DFT (r2SCAN) gives Ce2Fe12Co5 (R-3m) a plasma frequency of 3.06 eV, a rms Fermi velocity of 2.23 ×10⁵ m/s, a resistivity times mean free path of 18.2 ×10⁻¹⁶ Ω m², a lowest plasma frequency of 3.04 eV, a highest plasma frequency of 3.07 eV and a resistivity times mean free path along best axis of 18.1 ×10⁻¹⁶ Ω m².

DFT (r2SCAN) predicts that Cu2IrNi (C2/m, no. 12) has a plasma frequency of 5.04 eV, a rms Fermi velocity of 3.97 ×10⁵ m/s, a resistivity times mean free path of 8.99 ×10⁻¹⁶ Ω m², a lowest plasma frequency of 2.82 eV, a highest plasma frequency of 6.54 eV and a resistivity times mean free path along best axis of 5.92 ×10⁻¹⁶ Ω m².

DFT (r2SCAN) gives Zr3Al5 (I4/mmm) a plasma frequency of 4.21 eV, a rms Fermi velocity of 5.46 ×10⁵ m/s, a resistivity times mean free path of 15.8 ×10⁻¹⁶ Ω m², a lowest plasma frequency of 3.31 eV, a highest plasma frequency of 4.59 eV and a resistivity times mean free path along best axis of 13.5 ×10⁻¹⁶ Ω m².

DFT (r2SCAN) gives HgCu2NaF8 (I422, no. 97) a plasma frequency of 0.92 eV, a rms Fermi velocity of 0.98 ×10⁵ m/s, a resistivity times mean free path of 60.8 ×10⁻¹⁶ Ω m², a lowest plasma frequency of 0.74 eV, a highest plasma frequency of 1.21 eV and a resistivity times mean free path along best axis of 40.8 ×10⁻¹⁶ Ω m².

DFT (r2SCAN) predicts that GaPt6Sr2B (R-3m, no. 166) has a plasma frequency of 3.60 eV, a rms Fermi velocity of 5.22 ×10⁵ m/s, a resistivity times mean free path of 21.0 ×10⁻¹⁶ Ω m², a lowest plasma frequency of 2.90 eV, a highest plasma frequency of 3.90 eV and a resistivity times mean free path along best axis of 18.7 ×10⁻¹⁶ Ω m².

DFT (r2SCAN) predicts that La2YPd4Sn3 (P-4m2) has a plasma frequency of 3.07 eV, a rms Fermi velocity of 3.19 ×10⁵ m/s, a resistivity times mean free path of 20.3 ×10⁻¹⁶ Ω m², a lowest plasma frequency of 1.96 eV, a highest plasma frequency of 3.50 eV and a resistivity times mean free path along best axis of 15.8 ×10⁻¹⁶ Ω m².

DFT (r2SCAN) gives Pd3NiZr3As4 (Pm, no. 6) a plasma frequency of 1.01 eV, a rms Fermi velocity of 2.41 ×10⁵ m/s, a resistivity times mean free path of 127 ×10⁻¹⁶ Ω m², a lowest plasma frequency of 0.81 eV, a highest plasma frequency of 1.12 eV and a resistivity times mean free path along best axis of 100 ×10⁻¹⁶ Ω m².

DFT (r2SCAN) gives Ga2MnBaGe (P4/mmm, no. 123) a plasma frequency of 2.83 eV, a rms Fermi velocity of 4.71 ×10⁵ m/s, a resistivity times mean free path of 29.7 ×10⁻¹⁶ Ω m², a lowest plasma frequency of 2.56 eV, a highest plasma frequency of 3.29 eV and a resistivity times mean free path along best axis of 22.9 ×10⁻¹⁶ Ω m².

DFT (r2SCAN) gives Ir3MgSr2Sb4 (P-4m2, no. 115) a plasma frequency of 4.10 eV, a rms Fermi velocity of 5.62 ×10⁵ m/s, a resistivity times mean free path of 17.3 ×10⁻¹⁶ Ω m², a lowest plasma frequency of 3.19 eV, a highest plasma frequency of 4.48 eV and a resistivity times mean free path along best axis of 14.6 ×10⁻¹⁶ Ω m².

DFT (r2SCAN) predicts that Rh3La2 (Fdd2, no. 43) has a plasma frequency of 2.09 eV, a rms Fermi velocity of 1.88 ×10⁵ m/s, a resistivity times mean free path of 22.6 ×10⁻¹⁶ Ω m², a lowest plasma frequency of 1.62 eV, a highest plasma frequency of 2.38 eV and a resistivity times mean free path along best axis of 16.7 ×10⁻¹⁶ Ω m².

DFT (r2SCAN) gives Ti2Zr2N3 (C2/m, no. 12) a plasma frequency of 3.64 eV, a rms Fermi velocity of 3.68 ×10⁵ m/s, a resistivity times mean free path of 14.9 ×10⁻¹⁶ Ω m², a lowest plasma frequency of 3.27 eV, a highest plasma frequency of 4.04 eV and a resistivity times mean free path along best axis of 12.0 ×10⁻¹⁶ Ω m².

DFT (r2SCAN) predicts that Nb2Ta2Hf (R-3m, no. 166) has a plasma frequency of 5.22 eV, a rms Fermi velocity of 3.66 ×10⁵ m/s, a resistivity times mean free path of 7.38 ×10⁻¹⁶ Ω m², a lowest plasma frequency of 4.85 eV, a highest plasma frequency of 5.40 eV and a resistivity times mean free path along best axis of 6.95 ×10⁻¹⁶ Ω m².

r²SCAN+rVV10 predicts that GaNiCaSr (R3m, no. 160) has a plasma frequency of 4.14 eV, a rms Fermi velocity of 4.73 ×10⁵ m/s, a resistivity times mean free path of 14.6 ×10⁻¹⁶ Ω m², a lowest plasma frequency of 3.43 eV, a highest plasma frequency of 4.46 eV and a resistivity times mean free path along best axis of 13.0 ×10⁻¹⁶ Ω m².

DFT (r2SCAN) predicts that IrY3Se2 (Fddd, no. 70) has a plasma frequency of 1.94 eV, a rms Fermi velocity of 2.27 ×10⁵ m/s, a resistivity times mean free path of 33.4 ×10⁻¹⁶ Ω m², a lowest plasma frequency of 1.30 eV, a highest plasma frequency of 2.54 eV and a resistivity times mean free path along best axis of 20.8 ×10⁻¹⁶ Ω m².

DFT (r2SCAN) predicts that Sc5GeS5 (C2/m, no. 12) has a plasma frequency of 2.89 eV, a rms Fermi velocity of 5.46 ×10⁵ m/s, a resistivity times mean free path of 32.8 ×10⁻¹⁶ Ω m², a lowest plasma frequency of 2.68 eV, a highest plasma frequency of 3.20 eV and a resistivity times mean free path along best axis of 27.1 ×10⁻¹⁶ Ω m².

DFT (r2SCAN) gives Mn2TiB2 (I4/mmm, no. 139) a plasma frequency of 2.99 eV, a rms Fermi velocity of 2.36 ×10⁵ m/s, a resistivity times mean free path of 13.9 ×10⁻¹⁶ Ω m², a lowest plasma frequency of 2.74 eV, a highest plasma frequency of 3.43 eV and a resistivity times mean free path along best axis of 10.5 ×10⁻¹⁶ Ω m².

DFT (r2SCAN) gives Ti2Hf (P-62m, no. 189) a plasma frequency of 2.81 eV, a rms Fermi velocity of 2.74 ×10⁵ m/s, a resistivity times mean free path of 18.8 ×10⁻¹⁶ Ω m², a lowest plasma frequency of 2.72 eV, a highest plasma frequency of 2.97 eV and a resistivity times mean free path along best axis of 15.0 ×10⁻¹⁶ Ω m².

DFT (r2SCAN) gives PdFe2Sc8 (C2/m, no. 12) a plasma frequency of 1.33 eV, a rms Fermi velocity of 1.47 ×10⁵ m/s, a resistivity times mean free path of 43.8 ×10⁻¹⁶ Ω m², a lowest plasma frequency of 1.26 eV, a highest plasma frequency of 1.42 eV and a resistivity times mean free path along best axis of 39.2 ×10⁻¹⁶ Ω m².

r²SCAN+rVV10 gives BiLa4AsSe2 (P2/m, no. 10) a plasma frequency of 3.38 eV, a rms Fermi velocity of 5.63 ×10⁵ m/s, a resistivity times mean free path of 25.3 ×10⁻¹⁶ Ω m², a lowest plasma frequency of 3.24 eV, a highest plasma frequency of 3.62 eV and a resistivity times mean free path along best axis of 22.4 ×10⁻¹⁶ Ω m².

DFT (r2SCAN) gives PtCo6Y12 (Im-3, no. 204) a plasma frequency of 1.59 eV, a rms Fermi velocity of 1.68 ×10⁵ m/s, a resistivity times mean free path of 37.1 ×10⁻¹⁶ Ω m² and a spin polarisation of current of -2 %.

DFT (r2SCAN) gives Hf5N2 (C2/c, no. 15) a plasma frequency of 2.22 eV, a rms Fermi velocity of 2.31 ×10⁵ m/s, a resistivity times mean free path of 25.0 ×10⁻¹⁶ Ω m², a lowest plasma frequency of 2.12 eV, a highest plasma frequency of 2.35 eV and a resistivity times mean free path along best axis of 22.1 ×10⁻¹⁶ Ω m².

As measured, TiSi2 (Fddd) has a plasma energy of 4.2 eV (Drude fit to optical constants). DFT (r2SCAN) gives TiSi2 (Pnma, no. 62) a plasma frequency of 2.14 eV, a rms Fermi velocity of 3.99 ×10⁵ m/s, a resistivity times mean free path of 45.4 ×10⁻¹⁶ Ω m², a lowest plasma frequency of 2.03 eV, a highest plasma frequency of 2.24 eV and a resistivity times mean free path along best axis of 40.8 ×10⁻¹⁶ Ω m².

DFT (r2SCAN) gives AlIrTi (P-62m, no. 189) a plasma frequency of 1.34 eV, a rms Fermi velocity of 2.47 ×10⁵ m/s, a resistivity times mean free path of 72.1 ×10⁻¹⁶ Ω m², a lowest plasma frequency of 1.04 eV, a highest plasma frequency of 1.46 eV and a resistivity times mean free path along best axis of 62.5 ×10⁻¹⁶ Ω m².

DFT (r2SCAN) gives Zn2Rh6B (Fm-3m, no. 225) a plasma frequency of 5.04 eV, a rms Fermi velocity of 4.23 ×10⁵ m/s and a resistivity times mean free path of 8.92 ×10⁻¹⁶ Ω m².